DFT results

* Zr5Mo (space group C2/m), +2.4% biaxial strain in the (001) plane: PET-OMat-S (machine-learned potential) V/N 22.3 Å3/atom
* F6HgRbSc (space group No. 149), -1.2% [11-20] uniaxial strain: PET-OMat-S+D3(BJ) (machine-learned potential) V/N 19.3 Å3/atom
* CdBe3Te4 (space group R3m): r2SCAN V/N 25.5 Å3/atom
* ZrCu2Si2 (space group Fmmm): TM V/N 14.0 Å3/atom
* AlSiZn3 (space group No. 186): PET-OMat-S (machine-learned potential) (remark: doubtful: it relaxed to a cell whose proportions differ from the given one's by over 8%) V/N 15.5 Å3/atom
* ordered InSe0.25S0.75 (space group No. 6): r2SCAN+D3(BJ) V/N 27.3 Å3/atom
* Br2ClK (space group No. 166): HSE06 V/N 46.8 Å3/atom
* RbInSbH (space group P3m1): PBEsol V/N 28.9 Å3/atom
* IrRh2 (space group P-3m1): r2SCAN V/N 13.9 Å3/atom
* MgNbTi2 (space group No. 123): WC V/N 18.1 Å3/atom
* ordered Cd0.5Hg0.25Mg0.25S (space group No. 25): HSE06 V/N 24.9 Å3/atom
* Ge4N4PtZn (space group No. 132): HSE06 V/N 31.7 Å3/atom
* copper zinc tin sulfide (space group No. 82): MS1 V/N 20.1 Å3/atom [experiment: volume = 20.02 Å³/atom (293 K, diffraction)]
* tungsten triselenide (space group No. 204): HSE06 V/N 21.8 Å3/atom
* B2FeMn (space group No. 44): HSE06 (remark: doubtful: a missing or small moment may come from starting with too little spin, or none) V/N 8.1 Å3/atom
* Al2Co3V (space group No. 123): PBEsol V/N 11.4 Å3/atom
* B2MgN4Si (space group No. 121): r2SCAN V/N 8.1 Å3/atom
* BSiTa2 (space group No. 194): HSE06 V/N 14.2 Å3/atom
* Au3Co (space group No. 166): EAM (force field) V/N 15.6 Å3/atom
* FNa3Te (space group No. 221): PBEsol V/N 20.4 Å3/atom
* Ru2Si (space group Fm-3m): LDA V/N 14.1 Å3/atom
* Al2In2AsSb3 (space group C2): HSE06 V/N 30.2 Å3/atom
* ZrSnPtS6 (space group P3m1): optPBE-vdW V/N 22.5 Å3/atom
* InGa4P3Sb2 (space group R3m): PET-OMAD-S+D3(BJ) (machine-learned potential) V/N 23.6 Å3/atom